Calculated properties

At the revTPSS level, a neutral O interstitial defect in Cu2 Zn1 Zr3 (Fd-3m) (24-atom host supercell, chemical potentials taken from the elemental phases) (remark: doubtful: it includes the strain energy of another functional's geometry) shows a formation energy of -6.27 eV. According to MACE-MPA-0 (machine-learned potential), the (001) surface of Sr2HfZrO6 (P21/c) (11.7 Å film) has a surface energy σ of 1.16 J/m^2. According to WC, the rock-salt magnesium sulfide (001) surface (Fm-3m) (slab thickness = 7.8 Å) has an ionisation energy of 5.57 eV. According to PBE, Ag (Fm-3m) has a volume per atom of 17.8 Å³/atom. When it is measured, the volume is 17.05 Å³/atom (293 K, diffraction). According to r2SCAN, the (11-20) surface of TaP (P-6m2) (11.5 Å film) has an E_vac − E_F of 4.10 eV. According to MACE-MPA-0+D3(BJ) (machine-learned potential), O4 Sn3 Zn1 (Pmm2) (remark: without LO-TO splitting) has a highest optical phonon frequency at Γ of 530 cm^-1. According to PBE, the delta-tungsten mononitride (11-20) surface (slab thickness = 10.0 Å) has a density of electronic states g(E) within roughly 0.2 eV on either side of the Fermi level of 0.455 states/eV per atom. According to PBEsol, the Ga2 Ge1 O7 Si1 (010) surface (Cm) (slab thickness = 4.1 Å) has a surface energy σ of 1.42 J/m^2. At the PBE level, the (100) surface of rutile MgF2 (P42/mnm) (4.7 Å film) shows an average distance from each atom to its closest neighbor of 1.934 Å, a slab thickness d between the centres of the outermost atoms of 4.261 Å and a minimum interatomic distance of 1.919 Å. At the PET-MAD-S 1.6 (machine-learned potential) level, the cubic strontium fluoride (111) surface (Fm-3m) (slab thickness = 16.6 Å) shows a surface energy σ of 0.45 J/m^2. In experiments on it, the surface energy is 0.356 J/m² (single crystal, (111) face, cleavage). At the LDA level, a neutral S vacancy (next to 3 Tl) in Ga1 S1 Se1 Tl1 (P3m1) (32-atom host supercell, chemical potentials taken from the elemental phases) (remark: doubtful: it includes the strain energy of another functional's geometry) shows a formation energy of 1.67 eV. At the PBEsol level, a Sb-for-Si substitution (6-fold site) in Ir1 Pt1 Si2 (P2_1/m) (1 out of 16) shows a density of electronic states g(E) within roughly 0.4 eV on either side of the Fermi level of 0.173 states/eV per atom.